| crystal | space group | case | theory | driving force to decompose in water at pH 0 and 0 V [eV per atom] | share of its atoms other than O and H that dissolve or leave as gas at pH 0 and 0 V [%] | volume of the solids with oxygen that it turns into at pH 0 and 0 V, over its own |
|---|---|---|---|---|---|---|
| hexagonal Ti2W2AlC3 | P63/mmc | pH: 0 | a Pourbaix diagram (r2SCAN, with tabulated energies of ions and oxides) | 1.58 | 75 | 1.1 |